{"compound": "InAlO3", "space_group": "R3c", "method": "DFT (LDA)", "remark": "doubtful", "hole effective mass mh* harmonically averaged over directions [mₑ]": 2.729}
{"compound": "LiZnGe", "space_group": "F-43m", "method": "AM05", "density of states within about 0.2 eV of the Fermi energy [states/eV per atom]": 0.357, "avg. Fermi velocity vF [10⁵ m/s]": 10.78, "isotropic shear modulus μ (Hill approximation) [GPa]": 3.16, "VRH Young's modulus [GPa]": 9.29, "elastic constant C11 [GPa]": 52.59, "elastic constant C12 [GPa]": 45.98}
{"compound": "HfMn3P2", "space_group": "I4mm", "method": "DFT (PBEsol)", "shear sound speed (polycrystalline) [km/s]": 3.282, "Debye characteristic temperature from elastic data [K]": 463.3}
{"compound": "Nb₃In", "space_group": "P6₃/mmc, no. 194", "method": "DFT (PBEsol)", "calculated energy gap [eV]": 0.0, "measured": "Nb3In (Pm-3n): band gap 0 eV (a metal, no gap)"}
{"compound": "Nb₄S₃Se₅", "space_group": "P3m1, no. 156", "system": "[11̄00] axis strained uniaxially by -2.4%", "method": "HSE06+D3(BJ)", "volume [Å³ per atom]": 19}
{"compound": "HfPtAg", "space_group": "I4mm", "method": "DFT (r2SCAN)", "density of states within about 0.2 eV of the Fermi energy [states/eV per atom]": 0.316, "avg. Fermi velocity vF [10⁵ m/s]": 6.131, "isotropic shear modulus μ (Hill approximation) [GPa]": 65.03, "VRH Young's modulus [GPa]": 172.2, "elastic constant C11 [GPa]": 221.4, "elastic constant C12 [GPa]": 167.0}
{"compound": "Ti₃Ir₂NiZnAl₂", "space_group": "Amm2, no. 38", "method": "MACE-MPA-0 (machine-learned potential)", "minimum optical phonon frequency ω_min at the Γ point (imaginary modes negative) [1/cm]": 65.83}
{"compound": "Ca₂PdZnP₂", "space_group": "P6̄m2, no. 187", "method": "vdW-DF-cx", "density of states within about 0.2 eV of the Fermi energy [states/eV per atom]": 0.419}
{"compound": "InSn", "space_group": "Pm3̄m, no. 221", "method": "LDA+SOC", "calculated energy gap [eV]": 0.0, "measured": "InSn (phase not stated): band gap 0 eV (a metal, no gap)"}
{"compound": "TaRuFe₄", "space_group": "F4̄3m, no. 216", "method": "DFT (r2SCAN)", "remark": "doubtful", "longitudinal sound velocity vl (polycrystalline) [km/s]": 5.578, "shear sound speed (polycrystalline) [km/s]": 3.067, "Debye characteristic temperature from elastic data [K]": 432.5}
{"compound": "Rb₂PdH₂", "space_group": "I4/mmm, no. 139", "method": "DFT (r2SCAN)", "volume [Å³ per atom]": 24}
{"compound": "Cs₅CuAs₂", "space_group": "R3̄m, no. 166", "method": "r2SCAN+D3(BJ)-ATM", "volume [Å³ per atom]": 38}
{"compound": "NaBiTe₂", "space_group": "R3̄m, no. 166", "method": "GAM", "volume [Å³ per atom]": 36}
{"compound": "CdSnSeO₆", "space_group": "P312, no. 149", "method": "evGW0@r2SCAN", "calculated energy gap [eV]": 3.4}
{"compound": "zinc-blende BeS", "space_group": "F-43m", "system": "-1.5% biaxial strain in the (110) plane", "method": "DFT (r2SCAN)", "volumetric mass density [g/cm³]": 2.413, "mean distance to the closest neighbouring atom [Å]": 2.085, "distance from sulfur to the closest atom in its first coordination shell [Å]": 2.085, "maximum first-shell bond length around sulfur [Å]": 2.103, "out-of-plane strain ε⊥ for the (110) orientation [%]": 0.734, "measured": "unstrained BeS (ZnS type, F-43m): density 2.36 g/cm³"}
{"compound": "alpha-CF4", "space_group": "C2/c", "system": "at 2 GPa", "method": "rVV10", "volume [Å³ per atom]": 11, "measured": "CF4 (C2/c) at ambient pressure: volume 13.28 Å³/atom (diffraction)"}
{"compound": "CoAl", "space_group": "Pmmn", "method": "v2-sregTM", "density of states within about 0.2 eV of the Fermi energy [states/eV per atom]": 0.785, "avg. Fermi velocity vF [10⁵ m/s]": 2.391, "spin polarization ratio near the Fermi energy [%]": -18.64, "largest atomic spin magnetic moment [μB]": 0.230}
{"compound": "NbPdGa", "space_group": "P6̄m2, no. 187", "method": "hybrid DFT (HSE06)", "volume [Å³ per atom]": 16}
{"compound": "ZnRh2O4", "space_group": "Fd-3m", "method": "DFT (PBEsol)", "volume [Å³ per atom]": 11, "measured": "volume 11.12 Å³/atom (diffraction)"}
{"compound": "Mo₄SiGe", "space_group": "I422, no. 97", "method": "hybrid DFT (HSE06)", "density of states within about 0.4 eV of the Fermi energy [states/eV per atom]": 0.611, "max. Γ phonon freq. (computed cell) [1/cm]": 436.4, "energy of mixing ΔE_mix (reference states: Mo₂Si and Mo₂Ge, both in space group I4/mcm) [meV/atom]": 15.52}
{"compound": "SrPbSe2", "space_group": "P4/mmm", "method": "DFT (PBEsol)", "minimum optical phonon frequency ω_min at the Γ point (imaginary modes negative) [1/cm]": 39.52}
{"compound": "InScB₂As₄", "space_group": "I4̄2m, no. 121", "method": "BEEF-vdW", "ΔHf [eV per atom]": 0.0}
{"compound": "CaMg₂Se₃", "space_group": "Immm, no. 71", "method": "DFT (r2SCAN)", "ΔHf [eV per atom]": -1.7}
{"compound": "NaLi₂BrI₂", "space_group": "I4/mmm, no. 139", "system": "under 4 GPa pressure", "method": "AM05", "volume [Å³ per atom]": 23}
{"compound": "MgCdSi₂P₄", "space_group": "I4̄, no. 82", "method": "HISS+SOC", "calculated energy gap [eV]": 2.4}
{"compound": "Y₃Au₂", "space_group": "Cmmm, no. 65", "system": "in the unit cell of Y₃Cu₂", "method": "DFT (r2SCAN)", "density of states within about 0.2 eV of the Fermi energy [states/eV per atom]": 0.851, "Drude ħω_p (rms average over x, y and z) [eV]": 3.049, "direction-averaged resistivity scaling figure of merit (ρ0λ) [10⁻¹⁶ Ω m²]": 21.39}
{"compound": "Fr₂KLaI₆", "space_group": "Fm3̄m, no. 225", "method": "DFT (r2SCAN)", "average high-frequency dielectric constant": 3.030, "n∞ (orientational average)": 1.740, "optical anisotropy Δn (ne − no)": 0.000}
{"compound": "Mg₂Sc₆NO", "space_group": "Fm3̄m, no. 225", "method": "SevenNet-0 (machine-learned potential)", "isotropic shear modulus μ (Hill approximation) [GPa]": 42.45, "VRH Young's modulus [GPa]": 111.3, "elastic constant C11 [GPa]": 168.4, "elastic constant C12 [GPa]": 63.04, "elastic constant C44 [GPa]": 36.72, "isotropic Poisson ratio (VRH)": 0.311}
{"compound": "NaRhF₆", "space_group": "R3̄, no. 148", "method": "WC", "net spin moment [μB per atom]": 0.2}
{"compound": "AuCrS₂", "space_group": "R3̄m, no. 166", "system": "+1% isotropic strain within the (101̄0) plane", "method": "hybrid DFT (HSE06)", "calculated energy gap [eV]": 1.8}
{"compound": "Mg₂CdZnS₄", "space_group": "I4̄2m, no. 121", "method": "DFT (r2SCAN)", "me* [mₑ]": 0.23}
{"compound": "In₃GaP₄", "space_group": "P4̄m2, no. 115", "system": "in the unit cell of In₃GaAs₄", "method": "mTASK", "calculated energy gap [eV]": 1.3, "measured": "In0.75Ga0.25P (P63mc): band gap 1.6 eV (nanostructure, 10 K, photoluminescence assigned to band-to-band emission)"}